Simulation summary

Crystal  Space group  System  lab value  Functional  Bulk modulus [GPa]
Cd2MgTe3  Cc, #9  -  -  r2SCAN+rVV10  41
Ba3Mn2RuO9  C2/m  -  -  r2SCAN+U  107
trimanganese silicide  I4/mmm, #139  -  -  r²SCAN  150
AlMo3V4  P4/mmm, #123  -  -  r²SCAN  214
B4DyW  Pbam, #55  -  -  r²SCAN  232
ZnCr2O4  Fd-3m  -  bulk modulus = 183.1 GPa (spinel)  r²SCAN  200
GeLi2O6Te  R3, #146  -  -  r²SCAN  92
cubic scandium trifluoride  -  -  bulk modulus = 61 GPa (290 K, neutron powder diffraction)  r2SCAN+rVV10  100
B1 calcium polonide  -  -  -  r²SCAN  35
CuFeO3  R-3, #148  -  -  r2SCAN+U  207
Al2FeMn  P4/mmm, #123  -  -  r²SCAN  120
AuO6Sc3  Pbca, #61  -  -  r²SCAN  158
Sr2CuSi  P21/m  -  -  r²SCAN  29
BrLiO2Te  P2_1/m, #11  -  -  r²SCAN  42
LiNa2P  P6_3/mmc, #194  -  -  r2SCAN+rVV10  32
Co13Ni2  P-1, #2  -  -  r²SCAN  205
CoMnO12V4  C2/m, #12  -  -  r2SCAN+U  67
G-phase Fe16Si7Ta6  -  -  -  r²SCAN  193
α-CoSn3  -  treated as non-magnetic  -  r2SCAN+rVV10  88
SrAl2Sb2O7  R-3  -  -  r²SCAN  66
FeO  P-1  -  FeO (Fm-3m): bulk modulus = 154 GPa (298 K, isothermal)  r2SCAN+U  173
MoO12Y6  R-3, #148  -  -  r²SCAN  155
Co2VAl  Fm-3m  -  -  r²SCAN  206
NTiV  Pmn2_1, #31  -  -  r²SCAN  237